{"formula": "AgCuHgSnTe4", "sg": "I-4", "case": "uniaxially strained by +3% along [100], zero transverse strain", "xc": "r²SCAN", "mean nearest-neighbour distance [angstrom]": 2.689, "minimum first-shell coordination distance d_min of Hg [angstrom]": 2.900, "first-shell Hg bond distance (max.) [angstrom]": 2.901}
{"formula": "HfTa2C", "sg": "Cmmm", "case": "under uniaxial strain of +3% in the [100] direction", "xc": "GGA-PBEsol", "mean atomic volume [Å³ per atom]": 16.0}
{"formula": "ZrTe2", "sg": "R-3m", "experimental value": "ZrTe2 (P-3m1): formation enthalpy = -294.1 kJ/mol (powder, 298.15 K, fluorine combustion calorimetry)", "xc": "r2SCAN+D3(BJ)", "formation enthalpy [eV atom⁻¹]": -1.05}
{"formula": "Sr2Ti2Sb2OF2", "sg": "I4/mmm", "xc": "LDA", "remark": "doubtful: it includes the strain energy of another functional's geometry", "formation enthalpy [eV atom⁻¹]": -2.44}
{"formula": "ZrTa2SnSe8", "sg": "P2/m", "xc": "rev-vdW-DF2", "mean atomic volume [Å³ per atom]": 24.3}
{"formula": "LiMgAu8Zn2Ga4", "sg": "I4/mmm", "xc": "GGA-PBEsol", "N(E) within ~0.4 eV of E_F [states/eV per atom]": 0.253}
{"formula": "IrAlF6", "sg": "R-3", "xc": "LAK", "calculated E_g^dir [eV]": 2.998}
{"formula": "Sr2Fe2OSe2F2", "sg": "I4/mmm", "case": "opposite spins on successive (101) layers", "xc": "HSE", "largest single-site spin moment (m_max) [μ_B]": 3.538}